Task: estimate the PBEsol result for trigonal TlCdRhF₆ (P312).
Answer: static dielectric constant 7.9

Task: estimate the r2SCAN result for monoclinic CsNa₂Sc₃Se₆ (Cm).
Answer: static dielectric constant 18.9

Task: estimate the PBEsol result for BaSnWO6 (P312) (on the lattice of BaPtWO6).
Answer: static dielectric constant 15.9

Q: What does r2SCAN give for trigonal CsNaSeF₆ (P312) (under biaxial strain of +1% in the (0001) plane)?
A: The static dielectric constant is 13.5.

Task: estimate the PBEsol result for InPSSe3 (P1).
Answer: static dielectric constant 11.4

Task: estimate the r2SCAN result for rhombohedral KHCl₂ (R-3m).
Answer: static dielectric constant 9.3

Q: What does PBEsol give for monoclinic SrIn₂O₄ (P2₁/m)?
A: The static dielectric constant is 13.0.
When SrIn2O4 (Pnma) is measured, the static permittivity is 12.3 (polycrystal, 96.5% dense, microwave dielectric measurement).

Task: estimate the r2SCAN result for tetragonal NaLiAg₂HfS₄ (P-42m).
Answer: static dielectric constant 6.4

Task: estimate the PBEsol result for tetragonal Sr₄PbSe₅ (I4/m).
Answer: static dielectric constant 21.9

Task: estimate the PBEsol result for SrBi2SnO6 (R3) (at 4 GPa).
Answer: static dielectric constant 31.5

Q: What does r2SCAN give for NaAlSe2 (C2) (+2.4% uniaxial strain along [010], other dimensions held)?
A: The static dielectric constant is 4.5.

Task: estimate the SG4 result for cubic Rb₃SeO₄H (P-43m).
Answer: static dielectric constant 6.5

Q: What does PBEsol give for ReO3-type ScF₃?
A: The static dielectric constant is 8.3.

Q: What does PBEsol give for orthorhombic Ga₂BP₃ (Cmc2₁) (-1.5% uniaxial strain parallel to [010])?
A: The static dielectric constant is 12.3.

Q: What does r2SCAN+D4 give for orthorhombic CaIn₂O₄ (Cmcm)?
A: The static dielectric constant is 17.7.

Q: What does PBEsol give for rhombohedral Na₂LiRhCl₆ (R3) (+0.8% uniaxial strain parallel to [0001])?
A: The static dielectric constant is 5.8.

Q: What does PBEsol give for rhombohedral SrZnO₂ (R-3m)?
A: The static dielectric constant is 42.8.

Q: What does PBEsol give for Cs2Na2OIBr (I4mm)?
A: The static dielectric constant is 8.2.

Task: estimate the r2SCAN+D3(BJ) result for Cs2HfCl4Br2 (C2/m).
Answer: static dielectric constant 6.7

Q: What does PBEsol give for tetragonal RbKLi₂Se₂ (P4mm) (under biaxial strain of +1.5% in the (110) plane)?
A: The static dielectric constant is 9.0.

Task: estimate the r2SCAN result for trigonal Ga₃AlP₂As₂ (P3m1) (uniaxial [1-100] strain of +2.4%, laterally clamped) (remark: doubtful).
Answer: static dielectric constant 11.8

Task: estimate the r2SCAN result for monoclinic CO₂ (Cc).
Answer: static dielectric constant 6.9
Experiment gives CO2 (Pa-3) a static permittivity of 2.12 (polycrystal, 96% dense, time-domain reflectometry).

Task: estimate the r2SCAN result for hexagonal KLaO₂ (P6₃/mmc).
Answer: static dielectric constant 17.4

Q: What does PBEsol give for monoclinic Ca₂Zr₃O₈ (C2/m)?
A: The static dielectric constant is 17.1.